Computed values

| formula | symmetry | case | experiment | functional | remark | result |
|---|---|---|---|---|---|---|
| monoclinic HfO2 | P2_1/c, #14 | V_Hf, charge -1, spin 1/2, about C1 symmetry, nucleus: O with 2 Hf at 1.91 to 1.96 Å, 2.55 Å from the atom with the most spin | - | r²SCAN on HSE06 geometries | the state is in doubt; in a test radical the isotropic part was over 25% off the all-electron value | ¹⁷O isotropic hyperfine coupling constant -8.50 MHz; b(¹⁷O) in A∥ = a + 2b -5.71 MHz |
| c-BN | - | V_B-V_N complex, charge +2, spin 1, about C3v symmetry, nucleus: N with 3 B at 1.52 to 1.53 Å, with the most spin, mean of 3 alike | - | DFT-HSE06 | - | spin-up minus spin-down p occupation in the atom's PAW sphere 0.391 electrons |
| IrSi growth on Si-terminated IrSi(011) (unit cell with b < a < c) by thermal ALD with Ir(CH2CHCH2)3, SiHCl3 and H2 dosed in that order | - | doses: 10 Pa for 2 s then 100 Pa for 10 s then 100 Pa for 10 s, with 5 s purges | - | a mean-field microkinetic model on RPBE//rev-vdW-DF2 (worse than guessing on published processes) | this model missed its lab check; growth from the precursor alone may be false; the model has no sink for the precursor's carbon, so any that stays limits growth; no growth of IrSi; that may be false, as this functional puts deposition too far uphill | net growth per cycle (GPC) of Ir at 100 °C 0.00 atoms/nm²; net growth per cycle (GPC) of Si at 100 °C 0.00 atoms/nm²; net growth per cycle (GPC) of Ir at 200 °C 0.00 atoms/nm²; net growth per cycle (GPC) of Si at 200 °C 0.00 atoms/nm² |
| polar orthorhombic (Pca21) Hf0.5Zr0.5O2 with Mg on 3.12% of the cation sites and compensating vacancies on 1.56% of the O sites | - | stress-free, one quasi-random Zr16Hf15MgO63 cell, lowest unconstrained path found for polarization reversal in 32 formula units | - | DFT (LDA) | not checked against measurements; its saddle is one of uniform reversal | ferroelectric switching energy barrier 37.7 meV per formula unit |
| hexagonal Ru | P6_3/mmc, #194 | free-standing 0.61 nm diameter [10-10] nanowire, 10 atoms in one repeat length | - | DFT-r2SCAN | magnetic here, unlike the bulk, perhaps spuriously; functionals differ widely on its moments | highest atom-resolved magnetic moment 1.09 μB; algebraically smallest magnetic moment on any atom (largest moment defined as positive) -0.29 μB; net total of the atom-resolved magnetic moments (10-atom cell) 5.66 μB |
| α-AlF3(11-20) | - | reaction Al* + F* + H2(g) → AlH* + HF(g) at a top Al atom (originally bonded to 5 F), 1.39 nm² surface cell | - | ωB97M-V//r²SCAN+rVV10 | not checked against measurements | reaction energy of the ligand's uptake 1.64 eV |
| Br-loss channel forming RhOBr⁻ in DEA to gaseous RhOBr2 | - | - | - | ωB97M-V//ωB97X-D3(BJ) | not checked against measurements; unsure, as CCSD(T) disagrees | thermochemical reaction threshold ΔE(0 K) -0.94 eV |
| amorphous indium gallium zinc oxide with an atomic ratio of In:Ga:Zn = 4:2:3 | - | In atom (with a share of the trapped electrons; neighbours O at 2.18, 2.21 and 2.21 Å; nearest metal Zn at 2.65 Å; 3.98 Å from the defect) at an O vacancy holding one H (charge -1; as H on metal; the missing O was bonded to 2 In and 2 Zn; nearest metals Zn at 1.8 Å, Zn at 1.9 Å, In at 2.1 Å, In at 2.5 Å and Zn at 3.6 Å) | - | DFT-r2SCAN | a learned potential made the glass; it may ionize in a larger cell; metals trap two of the electrons, and in HSE06 such forms are almost never as stable as charge +1 | s-electron gain inside the atomic sphere vs. the same atom with no defect 0.22 |
| decomposition of adsorbed Al(N(CH3)2)3Cl to adsorbed Al(N(CH3)2)3 and an adsorbed Cl atom on the Al-terminated (001) surface of θ-CuAl2 | - | - | - | harmonic transition-state theory on optB88-vdW//rev-vdW-DF2 | the same calculation in rev-vdW-DF2 missed its lab check on barriers | log10 of the forward rate constant in s⁻¹ at 200 °C 4.2; log10 of the forward rate constant in s⁻¹ at 300 °C 5.8; log10 of the forward rate constant in s⁻¹ at 400 °C 7.0; log10 of the reverse reaction rate per site in s⁻¹ at unit coverages and 300 °C 6.2 |
| gaseous LuMe⁺ | - | doublet, cation of: methyllutetium | - | ωB97X-D3(BJ) | - | Lu–C interatomic distance 2.171 Å |
| (CH3)2NNH2(ads) → N(CH3)2(ads) + NH2(ads) on ε-TaN(10-11) (N termination) | - | - | - | rev-vdW-DF2 | this method missed its lab check | activation barrier relative to the adsorbed reactant 0.32 eV; transition-state energy referenced to the vapor-phase reactant -1.74 eV |
| gas-phase electron-impact dissociative ionization BH3 + e⁻ → H⁺ + BH2 + 2e⁻ | - | - | - | r²SCAN-D4//ωB97X-D3(BJ) | not checked against measurements | thermochemical reaction threshold ΔE(0 K) 17.89 eV |
| e + SiClBrI → Cl + SiBrI+ + 2e (dissociative ionization, gas phase) | - | - | - | ωB97M-V//ωB97X-D3(BJ) | not checked against measurements | thermochemical reaction threshold ΔE(0 K) 11.81 eV |
| removal of one neutral fluorine atom from ZnFBr⁺ in vacuum to leave ZnBr⁺ | - | - | - | ωB97M-V//ωB97X-D3(BJ) | not checked against measurements | dissociation energy at 0 K 2.67 eV |
| amorphous Ga-Zn oxide (Ga:Zn = 1:2) | - | O atom (bonded to 2 Ga and 2 Zn at 1.86 to 2.15 Å), defect-free, quenched sample 2 | - | DFT-r2SCAN | such values missed their lab check; a learned potential made the glass | electric quadrupole coupling constant C_Q of the O-17 nucleus 3.51 MHz; electric field gradient asymmetry parameter 0.14 |
| hexagonal Al3Zr4 | P6/mmm, #191 | - | - | DFT-r2SCAN | not checked against measurements | ρ₀λ product along a (constant mean free path approximation) 21.8 ×10⁻¹⁶ Ω m²; c-axis ρ₀λ figure of merit in the constant-mean-free-path approximation 12.1 ×10⁻¹⁶ Ω m²; orientation-averaged ρ₀λ figure of merit in the constant-mean-free-path approximation 17.2 ×10⁻¹⁶ Ω m² |
| reaction NiCp(NO)* + H* → Ni(NO)* + CpH* on Ni-terminated δ-Ni2Si(100) (axes b < a < c) | - | - | - | RPBE//rev-vdW-DF2 | the saddle is only one stage's, and another may be higher; DFT didn't follow the whole path | barrier height from the separately adsorbed reactants 0.61 eV |
| electron-attachment-induced SH loss from gas-phase La(SH)3 giving La(SH)2⁻ | - | - | - | CCSD(T)//ωB97X-D3(BJ) | not checked against measurements; a ground state's spin is unsure | thermochemical reaction threshold ΔE(0 K) 2.60 eV |
| Si-rich a-SiN:H with 13 at.% H (Si52N56H16 model) | - | reaction Si-H + HF → Si-F + H2 of one molecule with one Si-H bond, one representative bond, length 1.47 Å, reacting Si center with 1 H and 3 N neighbors, departing H with 1 Si | - | r²SCAN+rVV10 | this method missed its lab check on reaction energies; the glass is a bond-switching model | reaction free energy ΔG (T = 25 °C, p = 1 bar for each gas, byproduct desorbed into the gas) -1.44 eV; reaction free energy ΔG (T = 400 °C, p = 1 bar for each gas, byproduct desorbed into the gas) -1.37 eV; reaction free energy ΔG (T = 900 °C, p = 1 bar for each gas, byproduct desorbed into the gas) -1.29 eV |
| orthorhombic TlAu5K3 | Imma, #74 | r2SCAN-relaxed structure, a < c < b | - | DFT-r2SCAN | - | G/A (ballistic) across (001) 0.180 ×10¹⁵ S/m²; G/A (ballistic) across (100) 0.227 ×10¹⁵ S/m²; G/A (ballistic) across (010) 0.163 ×10¹⁵ S/m²; G/A (ballistic) across (110) 0.226 ×10¹⁵ S/m²; G/A (ballistic) across (101) 0.212 ×10¹⁵ S/m²; G/A (ballistic) across (011) 0.175 ×10¹⁵ S/m² |
| Hf0.5Zr0.5O2 (polar orthorhombic Pca2₁) doped with Mg on 3.12% of the cation sublattice and charge-balanced by vacancies on 1.56% of O sites | - | (111)-oriented film, ε = +2% (biaxial), one Zr16Hf15MgO63 special quasirandom structure, monodomain, x1 along the long cell axis, x3 along P referenced to fluorite | - | DFT-PBEsol | not checked against measurements | C44 71 GPa; C55 59 GPa; C66 97 GPa |
| V_O in a-In-Ga-Zn-O (In:Ga:Zn = 3:1:2) | - | sample #5 (168 atoms), Fermi level at the CBM, relative to ½O2 | - | DFT-HSE06 | a learned potential made the glass; not checked against measurements; the highest saddle's energy is only estimated | E_f + Em (lowest formation energy, long-range migration barrier), q = +2 2.96 eV |
| silicon (100)-(2×1) with a single chlorine on each dimer atom | - | etch step (*Si)2SiCl2 + H(g) → (*Si)SiHCl2 + *Si• (H• breaking the Si-Si back bond; once the site has reacted with 1 Cl2), 1.18 nm² surface cell | - | r²SCAN+rVV10 | includes the strain of a crowded layer | equilibrium length of the newly formed Si-H bond in the optimized product structure 1.48 Å |
| Zr7P4 | C2/m | - | - | r²SCAN+rVV10//rev-vdW-DF2 | not checked against measurements | ΔEf (from solid Zr and black phosphorus) -1.32 eV atom⁻¹ |
| underdense amorphous InGaZnO4 of density 5.53 g/cm³ | - | O atom (bonded to 1 In and 2 Ga; 3.61 Å from the defect) at interstitial H (charge +1; as a hydroxyl; nearest metals Zn at 2.4 Å, Ga at 2.5 Å, Ga at 2.5 Å, In at 2.6 Å and In at 3.0 Å) | - | HSE06 on r²SCAN geometries | such values missed their lab check; a learned potential made the glass | electric quadrupole coupling constant C_Q of the O-17 nucleus 6.13 MHz |
| amorphous indium gallium zinc oxide with an atomic ratio of In:Ga:Zn = 1:1:4 | - | O atom (bonded to 1 In, 1 Ga and 1 Zn at 1.83 to 2.18 Å), melt-quench model no. 2, without defects | - | DFT-r2SCAN | such values missed their lab check; a learned potential made the glass | electric quadrupole coupling constant C_Q of the O-17 nucleus 5.18 MHz; electric field gradient asymmetry parameter 0.47 |
| lone Cu adatom on 3% biaxially compressed Ir(111) | - | - | - | RPBE | the same calculation in r2SCAN+rVV10 missed its lab check on metal adatoms | energy change on adsorbing an isolated atom on the surface (negative if bound) -2.679 eV |
| zircon-type ZrSiO4 | - | N_O, charge 0, spin 1/2, about Cs symmetry, nucleus: O with 1 Si at 1.63 Å and 2 Zr at 2.13 to 2.29 Å, 2.83 Å from the atom with the most spin, mean of 2 alike | - | DD-PBE0 on HSE06 geometries | - | ¹⁷O isotropic hyperfine coupling constant -7.83 MHz; b(¹⁷O) in A∥ = a + 2b -3.73 MHz; net spin within the atom's Voronoi cell 0.021 electrons |
| Q³ α-cristobalite SiO2(101) surface (4.9 SiOH nm⁻²) | - | band of the wag of NH2 bonded to Hf (mixed with the Hf-N stretch of NH2 bonded to Hf; one mode per cell) at the reacting site after the step O-HfCl3* + NH3 → O-HfCl2(NH2)* + HCl (earlier: HfCl4 binds at O-H and loses Cl as HCl), cell area 1.6 nm² | - | DFT-PBEsol | such values missed their lab check in r2SCAN+rVV10; the product may have lower forms; less sure, as it couples to atoms that were held | harmonic vibrational frequency 532 1/cm |
| clean β-Ga2O3(010) surface | - | ligand transfer O* + NbF5 → O-NbF4* + F*, which hands F to a top Ga atom (originally bonded to 3 O), 1.37 nm² surface cell | - | HSE06-D3(BJ)//r²SCAN+rVV10 | not checked against measurements; the surface is metastable, as it has a lower form | product energy with respect to the separated reactants -4.42 eV |
| hexagonal PtLi2 | P6/mmm, #191 | - | a = 4.186, c = 2.661 Å (diffraction) | DFT-PBEsol | the lattice has imaginary phonons at 295 K in one or more functionals | lattice parameter a 4.154 Å; lattice parameter c 2.6433 Å |
| w-ZnO:Be with Be at 8.33% of cation sites | - | (0001) film, biaxial strain ε = +1%, one Zn44Be4O48 quasirandom cell, no domain walls | - | DFT (LDA) | not checked against measurements | e33 1.41 C/m2; e31 -0.59 C/m2; e15 -0.48 C/m2; piezoelectric stress constant e31,f of a clamped thin film -1.31 C/m2 |